Calculated properties

At the HISS level, TaO2F (Imma) shows a cell volume per atom of 15 Å3/atom.

At the r²SCAN level, Al1 In3 P2 Sb2 (Pm, monoclinic) shows a cell volume per atom of 28 Å3/atom.

At the r²SCAN level, Al3 Ga2 In2 P7 (R3m, rhombohedral) shows a cell volume per atom of 22 Å3/atom.

At the HSE06 level, chalcopyrite CuAlSe2 (I-42d) (+1.5% uniaxial strain along [110]) shows a cell volume per atom of 22 Å3/atom. Experiment gives unstrained CuAlSe2 (I-42d) a volume of 21.54 Å³/atom (diffraction).

According to r²SCAN+rVV10, Pt4AuCuSn2 (Amm2) has a cell volume per atom of 16 Å3/atom.

At the SevenNet-0 (machine-learned potential) level, C1 Cu1 La2 Ru1 (P4/mmm, tetragonal) shows a cell volume per atom of 22 Å3/atom.

At the HSE06 level, Mg3Y6Cu2Ni (Cmmm) (+1% biaxial strain in the (010) plane) shows a cell volume per atom of 25 Å3/atom.

According to rigid-ion Morse (force field), post-perovskite CaSnO₃ (uniaxially strained by -2% along [100]) has a cell volume per atom of 12 Å3/atom. In experiments on unstrained CaSnO3 (Pm-3m), the volume is 10.97 Å³/atom (diffraction).

According to MEAM (force field), Si5C (I-4m2) (at 10 GPa) has a cell volume per atom of 16 Å3/atom.

According to PBEsol, Fr2MgZnI6 (P-3m1) has a cell volume per atom of 39 Å3/atom.

At the TPSS level, PtSi2 (Pnnm) shows a cell volume per atom of 16 Å3/atom.

According to PBEsol, Br1 Cl2 Na1 (P6₃/mmc, hexagonal) has a cell volume per atom of 30 Å3/atom.